Calculated properties

According to DFT (PBE), Ga2Ti4CN (P-3m1) has a density of states within about 0.2 eV of the Fermi level of 0.413 states/eV per atom.

According to vdW-DF-cx, Li4SiO4 (Cmcm) (on the lattice of Li4GeO4) (remark: doubtful) has a hole mass (harmonic mean over directions) of 2.916 m_e.

According to HSE03, WSnO5 (Amm2) ((010)-plane biaxial strain: -1%) has a calculated band gap of 1.0 eV.

According to HSE06@PBE, SnSiO4 (P2_1) (under 7.5 GPa pressure) has a calculated band gap of 4.2 eV.

At the DFT (r2SCAN) level, Sn4Au2NiCo (C2/m) shows a formation energy of -0.1 eV per atom.

At the LAK level, PbZrSrBaO6 (F-43m) shows a volume of 15 Å³ per atom.

According to DFT (PBEsol), CoMnAs (P4/nmm) ((001)-plane biaxial strain: +1%) (remark: doubtful) has a density of states within about 0.2 eV of the Fermi level of 0.346 states/eV per atom and a spin polarisation near the Fermi level of -17.55 %.

According to DFT (PBEsol), AlSc4N5 (R-3m) (+2.4% biaxial (0001) strain at constant perpendicular cell length) has a mean distance to the nearest neighbour of 2.221 Å, a shortest distance from Sc to its first shell of neighbours of 2.245 Å and a longest distance from Sc to its first shell of neighbours of 2.251 Å.

At the DFT (LDA) level, MoW3O12 (I4mm) (+2% strain along the [110] axis, no transverse cell relaxation) shows a mean distance to the nearest neighbour of 1.834 Å, a shortest distance from W to its first shell of neighbours of 1.761 Å and a longest distance from W to its first shell of neighbours of 2.109 Å.

At the DFT (PBE) level, bcc Fe (Fmmm input geometry) shows a bulk modulus of 197 GPa. In experiments on it, the bulk modulus is 168.3 GPa (bcc).

According to PET-OMat-S (machine-learned potential), D022-TiGa3 (I4/mmm) (-3% uniaxial strain along [110]) has an energy relative to the unstrained cell of 9.948 meV/atom and a uniaxial stress, positive in tension of -7.194 GPa.

At the PBE+D3(BJ) level, In2SeS (P-6m2) shows a lattice constant a of 3.959 Å, a lattice constant c of 16.30 Å, a density of 5.113 g/cm³ and a mean distance to the nearest neighbour of 2.598 Å.

At the GFN1-xTB (tight binding) level, NbWS2Se2 (Pm) shows a volume of 17 Å³ per atom.

At the DFT (PBEsol) level, B2 AlFe ((110)-plane biaxial strain: -2%) shows a density of states within about 0.2 eV of the Fermi level of 1.028 states/eV per atom, a mean Fermi velocity of 3.293 10⁵ m/s, a spin polarisation near the Fermi level of -71.62 %, a largest spin moment on one atom of 0.721 μB and an energy relative to the unstrained cell of 12.98 meV/atom. As measured, unstrained AlFe (Pm-3m) has an ordered moment of 0 μB (for Fe).

According to DFT (PBEsol), ZnCd2MgO4 (Pm) has a volume of 14 Å³ per atom.

According to PBEsol+U, MnVPb3O8 (R3m) has a largest spin moment on one atom of 1.637 μB.

At the DFT (PBE) level, TiSiC2 (R3m) (under uniaxial strain of -0.8% in the [0001] direction) shows an electron effective mass of 0.78 electron masses.

According to PW91, a sheet of Ca2FeO3Cl (+1% biaxial strain in its plane) has a work function of 4.7 eV.

At the DFT (r2SCAN) level, Ta2AgLiO6 (R3) shows a calculated smallest direct gap of 2.535 eV.

According to DFT (PBE), TiSi2 (Fm-3m) (remark: doubtful: the cell is unstable against strain in DFT) has an elastic constant C11 of 4.16 GPa, an elastic constant C12 of 133.3 GPa and an elastic constant C44 of -36.98 GPa.

According to SevenNet-0 (machine-learned potential), GaAlPSb (Pmm2) has an elastic Debye temperature of 261.0 K.

According to PET-OMat-S (machine-learned potential), SnZnO3 (C2/m) (under uniaxial strain of +1% in the [010] direction) has an energy relative to the unstrained cell of 0.804 meV/atom and a uniaxial stress, positive in tension of 2.026 GPa.

At the DFT (r2SCAN) level, TaOSe (Pmn2_1) shows a calculated band gap of 0.0 eV.

According to DFT (PBEsol), RbAgCl2 (P4/mmm) has an elastic constant C33 of 63.95 GPa and an elastic constant C44 of 5.73 GPa.

According to GW (G₀W₀@PBE), Sc2Ge2Te5 (P-3m1) has a calculated smallest direct gap of 1.003 eV.

According to PBE+D3(BJ), Mo2SeTe3 (P3m1) ((0001)-plane biaxial strain: +1.5%) has a lattice constant a of 3.492 Å, a lattice constant c of 13.35 Å, a density of 7.701 g/cm³, a mean distance to the nearest neighbour of 2.667 Å, a shortest distance from Se to its first shell of neighbours of 2.565 Å and a longest distance from Se to its first shell of neighbours of 2.565 Å.

At the MACE-MPA-0 (machine-learned potential) level, GaInS3 (R-3) shows a shear modulus (Hill average) of 21.43 GPa, a Young's modulus (Hill average) of 58.97 GPa, an elastic constant C11 of 120.5 GPa, an elastic constant C12 of 76.28 GPa, an elastic constant C13 of 48.82 GPa and an elastic constant C33 of 124.8 GPa.

At the PET-OMAD-S (machine-learned potential) level, Al2InAsSb2 (P3m1) shows a formation energy of -0.1 eV per atom.

At the DFT (PBEsol) level, α-AlLiO2 (R-3m) ((0001)-plane biaxial strain: -0.5%) shows a static dielectric constant of 11.

According to DFT (r2SCAN), In2GeSiO7 (Cm) (remark: doubtful) has a hole mass (harmonic mean over directions) of 2.215 m_e.

At the DFT (PBE) level, CdSnH3F3 (Pmmm) (remark: doubtful: it includes the strain energy of another functional's geometry) shows a formation energy of -0.9 eV per atom.

At the MACE-MPA-0 (machine-learned potential) level, Ti6CoCu (P-6m2) shows a formation energy of 0.0 eV per atom.